Calculated properties

crystal  symmetry  system  functional  remark  highest zone-center phonon frequency [cm-1]  experimental value
ScB6N7  Fmm2  -  PET-OMat-S+D3(BJ) (machine-learned potential)  without LO-TO splitting  1506  -
MnNi<sub>2</sub>  I4/mmm  -  SevenNet-l3i5 (machine-learned potential)  not the ground state; without LO-TO splitting  327  -
TiGa3  Pm-3m  on the lattice of ScGa3  PBEsol  without LO-TO splitting  207  -
Pb2HfNbO6  I4/m  -  SevenNet-l3i5 (machine-learned potential)  without LO-TO splitting  709  -
Ni<sub>2</sub>InAs  Pmn2<sub>1</sub>  -  MACE-MPA-0 (machine-learned potential)  without LO-TO splitting  245  -
LaCd  Pm-3m  same cell size and shape as LaZn  SevenNet-0 (machine-learned potential)  without LO-TO splitting  95  -
TlGaPAs  Pmm2  uniaxial [001] strain of +2%, laterally clamped  PBEsol  without LO-TO splitting  302  -
Ca<sub>3</sub>GeS  Pnma  -  MACE-MPA-0 (machine-learned potential)  without LO-TO splitting  248  -
InAs  -  +1.2% equibiaxial strain in (111)  GFN1-xTB (tight binding)  without LO-TO splitting  225  unstrained InAs (F-43m): highest zone-centre phonon 217 cm⁻¹ (at room temperature, by Raman scattering)
Ag<sub>2</sub>CoAl  P4/mmm  -  rev-vdW-DF2  without LO-TO splitting  261  -
hexagonal CdSe  -  uniaxial [0001] strain of +3%, laterally clamped  MACE-MPA-0 (machine-learned potential)  without LO-TO splitting  155  -
Cd<sub>2</sub>SSe  R3m  -  r²SCAN  without LO-TO splitting  263  -
Ag<sub>12</sub>Sn<sub>3</sub>Sb  Pmm2  -  MACE-MPA-0 (machine-learned potential)  without LO-TO splitting  130  -
zincblende CdO  -  -  CHGNet 0.3.0 (machine-learned potential)  without LO-TO splitting  316  CdO (rocksalt, Fm-3m): highest zone-centre phonon 262 cm⁻¹ (infrared measurements)
Al3PAs2  I-4m2  +1.2% uniaxial strain along [001]  PBE  without LO-TO splitting  416  -
Cd2STe  P-4m2  +0.5% biaxial strain in the (110) plane  Stillinger-Weber (force field)  without LO-TO splitting  361  -
B<sub>3</sub>AlN<sub>2</sub>P<sub>2</sub>  P3m1  -  MACE-MPA-0 (machine-learned potential)  without LO-TO splitting  805  -
scheelite-type ZrSiO<sub>4</sub>  -  -  PBEsol  without LO-TO splitting  875  highest zone-centre phonon 887 cm⁻¹ (298 K, Raman)
Sc<sub>4</sub>AlInN<sub>6</sub>  Pm  -  PBEsol  without LO-TO splitting  671  -
Ga<sub>4</sub>PN<sub>3</sub>  P-43m  P = 5 GPa  PBE  without LO-TO splitting  560  -
Sn2CO6  C2  -  r²SCAN  without LO-TO splitting  1045  -
PbCaZr<sub>2</sub>O<sub>6</sub>  P4/mmm  -  SevenNet-l3i5 (machine-learned potential)  without LO-TO splitting  757  -
Pb2CdF6  I4/mmm  -  PBE  without LO-TO splitting  369  -
VWSi<sub>2</sub>  Pmmm  -  LDA  without LO-TO splitting  418  -
Pb<sub>4</sub>C<sub>3</sub>Ge  P-43m  -  LDA  without LO-TO splitting  499  -
GeTe  -  sheet  MACE-MPA-0 (machine-learned potential)  doubtful: it relaxed to a cell whose proportions differ from the given one's by over 8%; without LO-TO splitting  179  -
ZrPt  Pm-3m  -  PBEsol  without LO-TO splitting  127  -
wurtzite CdS  P6<sub>3</sub>mc  -  PBEsol  without LO-TO splitting  295  CdS (F-43m): highest zone-centre phonon 246 cm⁻¹ (film, 4.1 nm, 100 K, in situ resonant Raman)
W<sub>2</sub>MoN<sub>3</sub>  Immm  -  MACE-MPA-0 (machine-learned potential)  without LO-TO splitting  587  -
rutile TiO<sub>2</sub>  -  -1.5% equibiaxial strain in (100)  r²SCAN  without LO-TO splitting  821  unstrained TiO2 (rutile, P42/mnm): highest zone-centre phonon 826 cm⁻¹ (single crystal, B2g mode)
SnGe<sub>2</sub>SiO<sub>8</sub>  Cmmm  uniaxial [100] strain of -1.5%, laterally clamped  PBEsol  without LO-TO splitting  847  -
Zn6PAs3  R-3m  -  PET-OMAD-S (machine-learned potential)  without LO-TO splitting  262  -